Computed values

Na2Cu4S3 (No. 12) by r²SCAN => lattice constant a 15.96 Å, lattice constant b 3.798 Å, lattice constant c 10.20 Å, density 4.478 g/cm³, mean distance to the nearest neighbour 2.402 Å, β of the conventional cell 107.9 °; vs observed: a = 15.63, b = 3.86, c = 10.33 Å (diffraction, on the paper's own axes), density = 4.45 g/cm³ (Ag4K2S3 type, single crystal, directly measured density)
LaYSc2O6 (No. 164) by GGA-PBEsol (remark: doubtful: it includes the strain energy of another functional's geometry) => formation energy -3.66 eV per atom
PdSn4 (No. 68) by GGA-PBEsol (remark: doubtful) => density of states within about 0.2 eV of the Fermi level 0.329 states/eV per atom
HCl (I4mm), at 1 GPa by GW (G0W0 from LDA) => calculated smallest direct gap 8.394 eV
HfZrS4, free-standing 2D crystal by GLLB-SC => hole mass (harmonic mean over directions) 0.301 m_e
potassium hexafluoroarsenate (KAsF6) (No. 148) by HSE06@PBE => calculated band gap 8.07 eV
Ge3Si5C5Sn3 (No. 156), uniaxial strain ε = +1% along [1-100] by rev-vdW-DF2 => calculated band gap 0.00 eV
B20 manganese monosilicide by GGA-PBEsol => magnetic moment 0.49 μB per atom; vs observed: saturation moment per atom = 0.2 μB (B20, spontaneous moment per Mn; helimagnetic in zero field)
Mg4HfTiO8 (No. 17), biaxially strained by +2.4% in the (001) plane by r²SCAN => energy relative to the unstrained cell 8.012 meV/atom, mean in-plane stress, positive in tension 4.840 GPa
MoWO6 (No. 99), uniaxial strain ε = -3.6% along [110] by GGA-PBE (remark: doubtful) => lattice constant c 4.251 Å, mean transverse strain 1.935 %
Mn2AsBr (P3m1), at 2 GPa by r²SCAN+rVV10 => magnetic moment 0.00 μB per atom
TaNiSi (No. 216) by optB88-vdW => bulk modulus 185 GPa
TiN (P63/mmc) by optB86b-vdW => density of states within about 0.2 eV of the Fermi level 0.491 states/eV per atom, mean Fermi velocity 4.798 10⁵ m/s
SnGe4Se5 (No. 8) by GGA-PBEsol => mean distance from the Se site to its 6 nearest neighbours 2.844 Å
Co2ZrSi6 (No. 164), under biaxial strain of +2% in the (11-20) plane, other dimensions fixed by PET-OMAD-S (machine-learned potential) => energy relative to the unstrained cell 12.07 meV/atom, mean in-plane stress, positive in tension 6.441 GPa
InNi3 (No. 47) by PET-OMat-S (machine-learned potential) => formation energy 0.01 eV per atom; vs observed: InNi3 (P63/mmc): formation enthalpy = -46.93 kJ/mol (298.15 K, experimental value quoted from Schmid)